{"compound": "rhombohedral CdHgSSe", "space_group": "R3m, no. 160", "system": "(11-20) face, 4.2 Å film", "method": "PBEsol", "IP [eV]": 5.62}
{"compound": "CdHgZnTe3", "system": "(010) film, about 9 Å thick ({100} on the underlying tetragonal axes)", "method": "PBEsol", "IP [eV]": 5.13}
{"compound": "trigonal InGaS2", "space_group": "P3m1, no. 156", "system": "freestanding sheet, 3 layers", "method": "LDA", "remark": "doubtful", "IP [eV]": 5.81}
{"compound": "Al4Ga2Te3Se3", "system": "sheet", "method": "HSE06", "remark": "doubtful", "IP [eV]": 5.78}
{"compound": "B1 RbF", "system": "(0 0 1) face, 8.4 Å film", "method": "WC", "IP [eV]": 5.75}
{"compound": "trigonal Cd2PCl", "space_group": "P3m1, no. 156", "system": "(11-20) face, 8.6 Å film", "method": "PBEsol", "IP [eV]": 5.34}
{"compound": "GaNO4", "space_group": "I-4", "system": "(100) surface, 9.1 Å film", "method": "r2SCAN", "IP [eV]": 8.10}
{"compound": "rhombohedral BiSbBr6", "space_group": "R3, no. 146", "system": "freestanding sheet, 1 layer", "method": "PBE0@PBE", "IP [eV]": 7.65}
{"compound": "InGaAlN3", "space_group": "Cm", "system": "(010) surface, 9.8 Å film", "method": "LDA", "IP [eV]": 5.55}
{"compound": "orthorhombic Pb2SSe", "space_group": "Pmmn, no. 59", "system": "(1 0 0) face, 8.6 Å film", "method": "WC", "IP [eV]": 4.71}
{"compound": "CdS", "system": "(110) film, about 15 Å thick, with Se for the outermost S", "method": "PBE", "IP [eV]": 5.74}
{"compound": "wurtzite AlN", "system": "(10-10) face, 10.8 Å film", "method": "PBE+D4", "IP [eV]": 5.60, "observed": "AlN (P63mc): ionisation energy 9.5 eV (air-exposed epitaxial film, unchanged after sputter and anneal, synchrotron ARUPS)"}
{"compound": "hexagonal InGa2P3", "space_group": "P6_3mc, no. 186", "system": "(10-10) face, 10.2 Å film", "method": "HSE06@PBE", "IP [eV]": 5.46}
{"compound": "hexagonal Ga3PAs2", "space_group": "P6_3mc, no. 186", "system": "(10-10) face, 6.8 Å film", "method": "PBE", "IP [eV]": 4.99}
{"compound": "zinc-blende SnC", "space_group": "F-43m, no. 216", "system": "(1 1 0) face, 5.3 Å film, hydrogen-capped", "method": "PBEsol", "IP [eV]": 4.68}
{"compound": "mohite (Cu2SnS3)", "system": "(0 1 0) face, 11.4 Å film", "method": "PBE", "IP [eV]": 4.86, "observed": "Cu2SnS3 (Cc): ionisation energy 5.18 eV (powder, photoemission yield spectroscopy)"}
{"compound": "rhombohedral LiGaS2", "space_group": "R3m, no. 160", "system": "(11-20) face, 7.2 Å film", "method": "PBE", "IP [eV]": 6.42}
{"compound": "trigonal ZrSSe", "space_group": "P3m1, no. 156", "system": "freestanding sheet, 2 layers", "method": "LDA", "remark": "doubtful", "IP [eV]": 5.81}
{"compound": "trigonal ScGaN2", "space_group": "P3m1, no. 156", "system": "(11-20) face, 6.8 Å film", "method": "LDA", "IP [eV]": 4.75}
{"compound": "monoclinic HfZrSe4", "space_group": "C2/m, no. 12", "system": "freestanding sheet, 1 layer", "method": "PBE+D3(BJ)", "IP [eV]": 5.49}
{"compound": "monoclinic Al2InGa3Sb6", "space_group": "Cm, no. 8", "system": "(0 1 0) face, 19.7 Å film", "method": "LAK", "IP [eV]": 4.76}
{"compound": "monoclinic ZnSnO3", "space_group": "C2/m, no. 12", "system": "(0 0 1) face, 11.8 Å film", "method": "PBE", "IP [eV]": 7.66}
{"compound": "rock-salt ScN", "space_group": "Fm-3m", "system": "(110) surface, 16.0 Å film", "method": "r2SCAN", "IP [eV]": 3.45}
{"compound": "beta-HfNBr", "space_group": "R-3m", "system": "sheet, 2 layers", "method": "LDA", "IP [eV]": 6.22}